First-principles data

LDA run on NbZrSe4 in I-4m2, uniaxial [001] strain of -1.5% finished: volume = 21.9 Å³/atom
mBEEF run on Ni3PtSi2 in P4mm finished: volume = 11.8 Å³/atom
TM run on Sc2O2S in P-3m1 finished: volume = 13.6 Å³/atom [lab value: Sc2O2S (P63/mmc): volume = 13.43 Å³/atom (diffraction)]
HSEsol+SOC run on AlYCd in P63/mmc finished: volume = 22.3 Å³/atom
HSE06 run on Ag2Sr2PAs in P-6m2, external pressure of 3 GPa finished: volume = 23.0 Å³/atom
PBEsol run on PtTi2HfS8 in C2/m finished: volume = 19.4 Å³/atom
HSE06 run on Fe4Y2Si3Ge in Amm2, (001) in-plane biaxial strain of +1.2% finished: volume = 15.1 Å³/atom
r2SCAN run on rock salt MgSe, uniaxial [111] strain of -4.5% finished: volume = 20.0 Å³/atom
r²SCAN+D3(BJ) run on PtO2 in P63mc, (0001) in-plane biaxial strain of -2% finished: volume = 11.6 Å³/atom
HSE06 run on BiSr3O in Pm-3m finished: volume = 27.8 Å³/atom
PBEsol run on SnCdSTe in Pmm2 finished: volume = 27.0 Å³/atom
PBEsol run on SiSSe in I212121 finished: volume = 23.6 Å³/atom
MACE-MPA-0 (machine-learned potential) run on Mg4NbS5 in I4/m finished: volume = 17.5 Å³/atom
HSE06 run on Ni2LaPN in Cmcm finished: volume = 13.6 Å³/atom
PBEsol run on Mo2W2TiC5 in P3m1 finished: volume = 10.3 Å³/atom
SevenNet-0 (machine-learned potential) run on Zn2Mg2STe3 in Pmm2 finished: volume = 29.0 Å³/atom